## LiMg3O11P3 (Pnma, No. 62)
DFT (r2SCAN) results
K0: 93 GPa

## GeO8Ti3 (P2/m, No. 10)
DFT (r2SCAN) results
magnetic moment per atom: 0.0 μ_B/atom

## B2MoNi (Pnma, No. 62), (001)-oriented surface
RPBE results
N adsorption energy (RPBE): 0.39 eV

## CoSc (Pm-3m, No. 221)
DFT (r2SCAN) results
shear modulus of elasticity: 66 GPa
Young's modulus E: 163 GPa

## AsMg2P3Sn2 (C2, No. 5)
hybrid DFT (HSE06) results
theoretical min. direct gap: 1.88 eV
theoretical Eg^SOC: 1.86 eV
density: 3.68 g/cc
energy above the convex hull of competing phases: 2 meV per atom

## FeIr (Pm-3m, No. 221), neutral vacant Fe site
DFT (r2SCAN) results
change in net spin moment caused by a single vacancy: 4.86 Bohr magnetons

## AlO6PrTe (P-31c, No. 163)
hybrid DFT (HSE06) results
remark: without spin-orbit coupling
Nv*K* (electrons, HSE06): 1
HSE06 electron effective mass along the lightest direction: 0.51 m_0
HSE06 electron effective mass along the heaviest direction: 0.71 m_0
smallest HSE06 direct gap between the first and second conduction bands near the band edge: 0.56 eV
assured electron complexity factor (HSE06): 1
assured electron density-of-states effective mass (HSE06): 0.54 m_0

## AlGaO3 (R32, No. 155)
hybrid DFT (HSE06) results
theoretical energy gap: 6.0 eV
expt.: AlGaO3 (alloy, R-3c): band gap 6.45 eV (film, XPS energy-loss onset)

## AlCuZr4 (P4/mmm, No. 123), (110)-oriented surface
DFT (r2SCAN) results
surface formation energy: 1.8 J/m²

## MgN4Zr3 (I4/mmm, No. 139)
DFT (PBEsol) results
magnetic moment per atom: 0.0 μ_B/atom

## Co4GeO8 (F-43m, No. 216)
DFT (r2SCAN) results
formation enthalpy: -1.4 eV atom⁻¹

## O5Ru2 (C2/c, No. 15)
DFT (r2SCAN) results
largest atomic magnetic moment: 0.96 Bohr magnetons
net magnetization: 0.00 T
magnitude of the spin polarization at the Fermi level: 0.00 %
E(lowest non-FM order) − E(FM): -106 meV per magnetic atom